Q: What does DFT-PBEsol give for BaSr4N2Te2 in C2/m, no. 12 (remark: doubtful)?
A: The static dielectric constant is 20.6.

Q: What does DD-r2SCANH give for ordered In0.5Al0.5P0.75As0.25 in R3m, no. 160 (+1.5% biaxial strain in the (0001) plane)?
A: The calculated direct gap E_g,dir is 1.874 eV.

Q: What does DFT-PBEsol give for HfRu2P2 in I4/mmm, no. 139?
A: The mean atomic volume is 14.3 Å3/atom.

Task: estimate the DFT-PBEsol result for TiZnBi in I4/mmm, no. 139 (+3.6% shear strain between [110] and [001]).
Answer: calculated band gap 0.00 eV

Q: What does DFT (r2SCAN) give for ordered LiSn0.5Ge0.5SeS in Cm, no. 8 (remark: doubtful: the cell and its end members may not have kept one structure)?
A: The energy of mixing ΔE_mix (reference states: Li2SnGeS4 and Li2SnGeSe4, both in space group Cm) is -0.948 meV/atom.

Q: What does MACE-MPA-0 (machine-learned potential) give for CrCl3 in R-3c, no. 167?
A: The mean atomic volume is 20.8 Å3/atom.
Experimentally, CrCl3 (P3212) has a volume of 22.60 Å³/atom (diffraction).

Task: estimate the HISS result for PbTiF6 in Fm-3m, no. 225 (-3% uniaxial strain along [001]).
Answer: calculated direct gap E_g,dir 5.787 eV

Task: estimate the TASK result for BaAg2SeTe in P3m1, no. 156.
Answer: calculated band gap 1.59 eV

Q: What does r2SCAN+SOC give for BaCuSn in Imm2, no. 44?
A: The density of states within about 0.2 eV of the Fermi energy is 0.290 states/eV per atom.

Q: What does DFT (r2SCAN) give for MnP-type NiSi in Pnma (+2% uniaxial strain along [100]) (remark: without LO-TO splitting)?
A: The ω_max(Γ) is 415 cm^-1.
When NiSi (Pnma) is measured, the highest zone-centre phonon is 398 cm⁻¹ (film, Raman scattering at room temperature).

Q: What does DFT-PBEsol give for SrRhGe3 in I4mm, no. 107 (at 5 GPa)?
A: The density of states within about 0.2 eV of the Fermi energy is 0.331 states/eV per atom.

Task: estimate the DFT (r2SCAN) result for CsI2 in C2/m, no. 12 (-1% biaxial strain in the (100) plane) (remark: without LO-TO splitting).
Answer: ω_max(Γ) 156 cm^-1

Q: What does WC give for Ti3Sn in Pm-3m (+0.5% uniaxial strain along [111]) (remark: doubtful)?
A: The Fermi-surface average of v_F is 1.837 10⁵ m/s.

Q: What does DFT-PBEsol give for Na2LiRhH6 in P-3m1, no. 164 (-0.8% biaxial strain in the (0001) plane) (remark: without LO-TO splitting)?
A: The ω_max(Γ) is 1895 cm^-1.

Task: estimate the SevenNet-0 (machine-learned potential) result for NaLiAu2F8 in C2/m (+1.2% biaxial strain in the (001) plane).
Answer: strain-induced change in total energy 0.920 meV/atom and mean biaxial stress (tension positive) 0.792 GPa

Task: estimate the DFT (r2SCAN) result for NaBaAgHfSe4 in I-4, no. 82.
Answer: heat of formation -1.41 eV per atom

Q: What does PET-OMat-S (machine-learned potential) give for VPd2Zn in P4/mmm, no. 123 (on the lattice of VNi2Zn) (remark: without LO-TO splitting)?
A: The ω_max(Γ) is 353 cm^-1.

Q: What does SG4 give for RuIrGeSi in P4mm?
A: The calculated band gap is 0.00 eV.

Q: What does DFT-PBEsol give for ordered PbS0.25Se0.5Te0.25 in Cmmm, no. 65?
A: The mean atomic volume is 28.9 Å3/atom.

Q: What does DFT (r2SCAN) give for Ag2B in Pnnm, no. 58 (on the lattice of Pt2B)?
A: The density of states within about 0.2 eV of the Fermi energy is 0.453 states/eV per atom, the isotropically averaged Drude plasma energy is 7.230 eV and the ρ_0λ averaged over transport directions is 7.715 10⁻¹⁶ Ω m².

Task: estimate the DFT (LDA) result for Ga5AlP2As4 in R3 (+3.6% uniaxial strain along [1-100], other dimensions held).
Answer: calculated band gap 0.50 eV

Q: What does PET-OMAD-S (machine-learned potential) give for AgBC4P2N2 in Cmm2?
A: The mean atomic volume is 22.4 Å3/atom.

Task: estimate the DFT (r2SCAN) result for V3PdN in Pm-3m, no. 221.
Answer: heat of formation -0.68 eV per atom

Task: estimate the DFT (r2SCAN) result for Ba4PtP in P2/m, no. 10 (+1% biaxial strain in the (010) plane).
Answer: density of states within about 0.2 eV of the Fermi energy 0.628 states/eV per atom